Compound & Symmetry & Case & Method & V/N [Å^3/atom] & experimental value \\
\hline
W$_{24}$N$_{47}$Cl & P1 & - & r2SCAN & 20 & - \\
Bi12Se19 & R-3m & - & r²SCAN+rVV10 & 29 & - \\
HfSc$_3$C$_2$ & R-3m & - & r2SCAN & 17 & - \\
AgMgBeAlTe4 & Pc & - & r²SCAN+rVV10 & 29 & - \\
PtNi & P2/m & - & r2SCAN & 13 & - \\
AlIrHo$_4$ & F-43m & - & r2SCAN & 25 & - \\
Li2Hf6Os5Cu2Sb6 & C2 & - & r2SCAN & 18 & - \\
SnPbCs$_2$Br$_2$Cl$_4$ & P2$_1$/m & - & r²SCAN+rVV10 & 34 & - \\
Al$_2$Zr & P6/mmm & - & r2SCAN & 18 & - \\
Au$_5$MgRa$_3$ & Pmmn & - & r2SCAN & 31 & - \\
Nb$_2$NiO$_6$ & P4$_2$/mnm & - & HSE06 & 11 & Nb2NiO6 (Pbcn): volume 11.16 Å³/atom (diffraction) \\
Zr5TiNi6SiAs5 & P21/m & - & r2SCAN & 15 & - \\
Ta5Ru14Sn9 & I4/mmm & - & r2SCAN & 16 & - \\
Cd$_2$Ca$_4$As$_2$Te$_3$ & P-3m1 & - & r²SCAN+rVV10 & 28 & - \\
TaKSeS & P6$_3$mc & nonmagnetic calculation & r²SCAN+rVV10 & 21 & - \\
Zn$_2$Co$_2$N & P4/mmm & - & r2SCAN & 11 & - \\
silver subfluoride (Ag$_2$F) & P-3m1 & - & r2SCAN & 15 & volume 14.56 Å³/atom (diffraction) \\
TiMoSiO$_{12}$P$_2$ & P-1 & - & r²SCAN+U+rVV10 & 13 & - \\
Tl2Si4O9 & P63/m & - & r2SCAN & 12 & - \\
Ta$_2$Ti$_4$Zn$_5$O$_{18}$ & R-3 & - & r²SCANh & 11 & - \\
ordered Mg$_{0.5}$Zn$_{0.5}$As & Pca2$_1$ & - & r2SCAN & 21 & - \\
Nd$_2$O$_3$ & R-3c & - & HSE06 & 17 & Nd2O3 (P321): volume 15.35 Å³/atom (diffraction) \\
Be$_2$GeSiP$_4$ & I-4 & - & r²SCAN+rVV10 & 17 & - \\
CaHf(BO3)2 & R-3 & - & r2SCAN & 11 & - \\